DFT results

Q: What does r²SCAN+D3(BJ) give for monoclinic SrBaH3Br (space group C2/m)?
A: The m_h* (harmonic average over directions) is 0.390 m0, the max. Γ phonon freq. (computed cell) is 1031 1/cm and the alloy formation enthalpy from the P-3m1 parent compounds Ba2H3Br and Sr2H3Br is 7.556 meV atom⁻¹.

Q: What does HSE06 give for orthorhombic Mo5Ta (space group Cmmm) ((001) plane strained biaxially by -1%)?
A: The lowest Γ-point phonon frequency excluding acoustic modes (imaginary reported as negative) is 165.8 1/cm.

Q: What does HLE16 give for rhombohedral PtSnTiS6 (space group R3)?
A: The m_h* (harmonic average over directions) is 1.325 m0.

Task: estimate the GGA-PBEsol result for tetragonal PbB2S4 (space group I422).
Answer: average ε_∞ 8.006, n_avg (long-wavelength limit, mean over directions) 2.829 and extraordinary minus ordinary refractive index -0.094

Task: estimate the r²SCAN+D4 result for trigonal CaRbSbI6 (space group P312).
Answer: electron effective mass m* 1.00 m0

In experiments on unstrained W (Im-3m), the resistivity is 5.5 μΩ cm (bulk value).
Task: estimate the r²SCAN result for cubic W (space group Im-3m) (+2.25% strain applied along the [110] axis).
Answer: room-temperature resistivity 5.3 μΩ-cm

When unstrained InCuS2 (I-42d) is measured, the volume is 21.22 Å³/atom (diffraction).
Task: estimate the LDA result for CuAu-type InCuS2 ((110) plane strained biaxially by +1.5%).
Answer: mean atomic volume 20.5 A^3/atom

Q: What does GGA-PBEsol give for tetragonal Al2GaZr (space group I4/mmm) (remark: without LO-TO splitting)?
A: The highest Γ-point phonon frequency is 305 1/cm.